1. BaBiBS4 [C2/m, #12]: r2SCAN mean atomic volume 25.6 Å3/atom [lab value: volume = 24.76 Å³/atom (293 K, diffraction)]
2. Hf6Pd7Al16 [Fm-3m, #225]: r2SCAN mean atomic volume 16.1 Å3/atom
3. MgHgSe2 [I-42d, #122]: r2SCAN mean atomic volume 27.7 Å3/atom
4. La2SbH3 [P-3m1, #164]: HSEsol mean atomic volume 17.9 Å3/atom
5. WIr2 [Immm, #71]: r2SCAN mean atomic volume 14.7 Å3/atom
6. Cs5P2I2 [Cmce, #64]: r2SCAN+rVV10 mean atomic volume 43.9 Å3/atom
7. InSbTe3 [R-3m, #166]: r2SCAN+rVV10 mean atomic volume 32.2 Å3/atom
8. Tc3NiP4 [Pm, #6]: LDA mean atomic volume 12.8 Å3/atom
9. MgSb4Te7 [P-3m1, #164]: HSE06+D3 mean atomic volume 29.5 Å3/atom
10. Ga3Te2S2 [C2/m, #12]: r2SCAN+rVV10 mean atomic volume 22.2 Å3/atom
11. Cu4MnTe4 [I-42m, #121]: r2SCAN+rVV10 mean atomic volume 22.9 Å3/atom
12. MgZr5Al3 [P63/mcm]: r2SCAN mean atomic volume 20.2 Å3/atom
13. ZrOsAs [F-43m, #216]: r2SCAN mean atomic volume 19.2 Å3/atom
14. perovskite LaPdO3: r2SCANh mean atomic volume 12.9 Å3/atom [lab value: volume = 12.86 Å³/atom (diffraction)]
15. BiNiO4 [I41md, #109]: r2SCAN+U+rVV10 mean atomic volume 11.6 Å3/atom
16. SrLa2Cu6 [P6/mmm]: r2SCAN mean atomic volume 21.1 Å3/atom
17. Sr2Pt2Al [C2/c]: r2SCAN mean atomic volume 23.7 Å3/atom
18. Sc3Bi2Se [P63/mmc]: r2SCAN+rVV10 mean atomic volume 25.0 Å3/atom
19. Y2SiCl2 [R-3m, #166]: HSE06+D3 mean atomic volume 25.2 Å3/atom
20. Ti2TcCo [Fm-3m, #225]: r2SCAN mean atomic volume 13.9 Å3/atom
21. Ga4SnSb2Se [I-42m, #121]: r2SCAN+rVV10 mean atomic volume 27.5 Å3/atom
22. Hf8Zr2NiSb5 [I422, #97]: r2SCAN mean atomic volume 20.9 Å3/atom
23. Ca3Ir2In2 [Pbcm, #57]: r2SCAN mean atomic volume 24.4 Å3/atom
24. Ag8Al7HfTe16 [I-4]: HSEsol mean atomic volume 30.2 Å3/atom